Calculated properties

We ran HSE06+D3 on NaCl-type CaS and found that its formation enthalpy is -2.5 eV atom⁻¹. Experimentally, CaS (Fm-3m) has a formation enthalpy of -115 kcal/mol (298 K).
When Nb5WTe4 (space group Cmmm) is calculated with r²SCAN+rVV10, the formation enthalpy is -0.3 eV atom⁻¹.
We ran HSE06 on Ga₂₃TaB₈N₃₂ (space group P1) and found that its formation enthalpy is -0.5 eV atom⁻¹.
We ran rev-vdW-DF2 on AlS (space group R3m) and found that its formation enthalpy is -1.0 eV atom⁻¹.
When δ-NbN is calculated with r²SCAN, the formation enthalpy is -1.1 eV atom⁻¹. Experimentally, NbN (phase not stated) has a formation enthalpy of -59 kcal/mol (298 K).
We ran r²SCAN+rVV10 on Co₂NS₄ (space group Pca2₁) and found that its formation enthalpy is -0.4 eV atom⁻¹.
We ran r²SCAN on CeZr₅N₈ (space group Pmn2₁) and found that its formation enthalpy is -1.8 eV atom⁻¹.
We ran r²SCAN+rVV10 on Cu₃HgTi₂₄Se₄₈I (space group Pm) and found that its formation enthalpy is -1.2 eV atom⁻¹.
When CdSb₂O₆ (space group P4₂/mnm) is calculated with r²SCAN, the formation enthalpy is -1.5 eV atom⁻¹.
When Tl₂In₂SiS₆ (space group I4/mcm) is calculated with r²SCAN+rVV10, the formation enthalpy is -0.7 eV atom⁻¹.
When CsGaTe2 (space group C2/c) is calculated with r²SCAN, the formation enthalpy is -0.9 eV atom⁻¹.
When Zn2InTaO6 (space group R3) is calculated with r²SCAN, the formation enthalpy is -2.2 eV atom⁻¹.
We ran r²SCAN+D4 on BiOSe (space group I4/mmm) and found that its formation enthalpy is -0.9 eV atom⁻¹.
When LaCO (space group C2/m) is calculated with r²SCAN+rVV10, the formation enthalpy is -2.1 eV atom⁻¹. In the lab, it shows a formation enthalpy of -1339 kJ/mol for La2O2C2, or -2.313 eV/atom (CO equilibrium pressure over La2O3 + C).
When Sc2AlSiSe4 (space group P-3m1) is calculated with HSE06, the formation enthalpy is -1.3 eV atom⁻¹.
When InClF₂ (space group C222₁) is calculated with r²SCAN+rVV10, the formation enthalpy is -2.4 eV atom⁻¹.
When Ni₁₃Pd₅In₆N₄ (space group P4/mmm) is calculated with r²SCAN, the formation enthalpy is -0.2 eV atom⁻¹.
When LaNiO₂(O₂) (space group P-1) is calculated with r²SCAN+U, the formation enthalpy is -1.9 eV atom⁻¹.
When TiTa₅C₂N (space group Cm) is calculated with r²SCAN, the formation enthalpy is -0.9 eV atom⁻¹.
When Eu₃GaO (space group P2₁/m) is calculated with r²SCAN, the formation enthalpy is -1.4 eV atom⁻¹.
We ran r²SCAN+rVV10 on (SF₆)(F₂) (space group C2/c) and found that its formation enthalpy is -1.5 eV atom⁻¹.
We ran r²SCAN on La₂CoAlO₆ (space group P2₁/c) (no spin) and found that its formation enthalpy is -3.1 eV atom⁻¹.
When Sm₂CdPdO₆ (space group P2₁/c) is calculated with r²SCAN, the formation enthalpy is -2.3 eV atom⁻¹.
We ran PBEsol on MgZn₂F₆ (space group P4₂/mnm) and found that its formation enthalpy is -2.7 eV atom⁻¹.